Within HSE06, Y3Pt2AgIn3 in P-62m (remark: doubtful: it includes the strain energy of another functional's geometry) is found to have a formation energy per atom of -1.0 eV atom⁻¹. K2MoOF5 in I4mm was studied in PBEsol, where its largest atomic spin magnetic moment equals 0.413 μ_B and its hole effective mass m_h* harmonically averaged over directions equals 7.471 m_0. NbIrCo4 in F-43m was studied in vdW-DF-cx, where its N(E) within ~0.4 eV of E_F equals 1.397 states/eV per atom, its electron spin polarization in an energy window around E_F equals -48.17 % and its largest atomic spin magnetic moment equals 1.336 μ_B. The (110) surface of HfAuCuZn intermetallic in F-43m (slab thickness = 4.5 Å) was studied in PBEsol, where its E_surf equals 1.5 J/m^2. Within HSE06, a (010)-oriented Sc6Te2Se surface in C2/m (slab thickness = 5.7 Å) is found to have a vacuum work function of 3.2 eV. As measured, Fe2O3 (R-3c) has a volume of 10.06 Å³/atom (diffraction). Within r2SCAN, Fe2O3 (iron oxide) in R-3c (remark: doubtful: the run may have ended in a false, metastable or unconverged electronic or spin state) is found to have a volume of 9 Å3/atom. Within PBEsol, CdZn5Se4S2 in P31m is found to have an elastic-constant Debye temperature T_D of 270.6 K. Within HISS, the (110) surface of Mn2AlSi (manganese aluminum silicide) in P4/mmm (slab thickness = 4.1 Å) is found to have a vacuum work function of 4.4 eV.